First-principles data

ZrSiCSn (Pmm2); r²SCAN; ΔEf 0.31 eV/atom
CdMnTe2 (Cm), +0.75% shear, axes [100] and [010]; RPBE; magnetization M 0.00 μ_B/atom
ScIn2AlO6 (Cm), [100] axis strained uniaxially by +0.5%; GGA-PBE (remark: doubtful); directional harmonic mean hole mass ⟨1/mh*⟩⁻¹ 2.880 m₀
AlSb; PBEsol+D3(BJ); Hill shear modulus 28.81 GPa; isotropic Young's modulus in the Voigt–Reuss–Hill (VRH) scheme 74.15 GPa; elastic constant C11 84.14 GPa; elastic constant C12 44.86 GPa; elastic constant C44 37.25 GPa; vs measured: shear modulus = 31.9 GPa, Young's modulus = 79.4 GPa (zincblende, isotropic polycrystal average), C11 = 87.7 GPa, C12 = 43 GPa, C44 = 41.6 GPa (300 K)
TiCu (P-6m2), -1.6% biaxial strain in the (0001) plane; r²SCAN; D(E) averaged from about 0.2 eV below to about 0.2 eV above EF 0.948 states/eV per atom; average Fermi velocity 3.324 10⁵ m/s
baddeleyite (ZrO2), (010) biaxial strain, ε = -0.75%; WC; CBM effective mass 1.22 m₀
CoNiGeSi (P4mm); rSCAN; average Fermi velocity 3.612 10⁵ m/s
SrYGaO4 (I4mm), at 16 GPa; LDA; CBM effective mass 0.54 m₀